DFT results

Experimentally, unstrained Na3OCl (Pm-3m) has a volume of 18.18 Å³/atom (diffraction). Within LDA, cubic antiperovskite Na3OCl (+1% biaxial strain in the (111) plane) is found to have a volume of 17 Å³/atom.
Ba2ZrTiO6 (P4/mmm) (+2% biaxial strain in the (100) plane) was studied in PBE, where its lattice constant c equals 4.243 Å, its density equals 5.822 g/cm³, its mean distance to the nearest neighbour equals 2.216 Å, its shortest distance from Ti to its first shell of neighbours equals 2.007 Å, its longest distance from Ti to its first shell of neighbours equals 2.121 Å and its strain normal to the (100) plane equals -1.174 %.
Within PBE, a nanosheet of ScGe2SbS5 (+1% biaxial strain in its plane) is found to have a mean distance to the nearest neighbour of 2.656 Å, a height between the outermost atoms of 12.37 Å, a shortest distance from Sb to its first shell of neighbours of 2.658 Å and a longest distance from Sb to its first shell of neighbours of 2.913 Å.
VZrCN (P3m1) was studied in SevenNet-0 (machine-learned potential) (remark: without LO-TO splitting), where its highest zone-center phonon frequency equals 591 cm-1.
zinc tungstate (P2/c) (+4.5% shear strain between [100] and [010]) was studied in PBEsol, where its calculated band gap equals 2.8 eV.
CaHfO2S (P4/mmm) was studied in WC, where its calculated smallest direct gap equals 2.692 eV.
GeTi3O8 (R3m) was studied in PBEsol, where its volume equals 23 Å³/atom.
Within LAK, SiGe (P-3m1) (+4.5% biaxial strain in the (0001) plane) is found to have an energy relative to the unstrained cell of 53.74 meV/atom and a mean in-plane stress, positive in tension of 7.884 GPa.